ZnCuAl in Ama2 / WC / DOS near E<sub>F</sub> (about ±0.2 eV) 0.144 states/eV per atom
Rb<sub>2</sub>SnCl<sub>6</sub> in P-3m1 / PET-OMat-S (machine-learned potential) / V/N 32.7 A^3/atom; vs expt.: Rb2SnCl6 (Fm-3m): volume = 28.94 Å³/atom (diffraction)